Computed values

- HfGeSi4N8 (#82), +1% [001] uniaxial strain: PBEsol mean atomic volume 10.7 A^3/atom
- GeCSe4 (#12), under 3 GPa: PET-OMat-S (machine-learned potential) mean atomic volume 23.4 A^3/atom
- AlFe3 (#194), under 12 GPa: MACE-MPA-0 (machine-learned potential) mean atomic volume 11.2 A^3/atom
- C15 Au2Na, -1.5% biaxial strain parallel to (001): LDA mean atomic volume 19.0 A^3/atom; vs expt.: unstrained Au2Na (Fd-3m): volume = 20.16 Å³/atom (diffraction)
- Ti2ZrN2O (#107): PBEsol mean atomic volume 10.3 A^3/atom
- ordered Hf0.5Zr0.5C (#123): PBE mean atomic volume 12.8 A^3/atom
- Ca2CuSbO4 (P4/mmm): PBE mean atomic volume 14.0 A^3/atom
- FeLi5F8 (#65): PBE+U mean atomic volume 10.4 A^3/atom
- WC-type MoN (#187), -1.5% biaxial strain parallel to (0001): PET-OMat-S (machine-learned potential) mean atomic volume 10.0 A^3/atom; vs expt.: unstrained MoN (P63mc): volume = 10.01 Å³/atom (diffraction)
- MnFeNi6 (P4/mmm), +0.75% biaxial strain in the (001) plane: PBE mean atomic volume 11.3 A^3/atom
- NbSiCSn (#25): PBEsol mean atomic volume 16.6 A^3/atom
- AlN (Fm-3m), at 3 GPa: PBE mean atomic volume 8.4 A^3/atom; vs expt.: AlN (P63mc) at ambient pressure: volume = 10.43 Å³/atom (diffraction)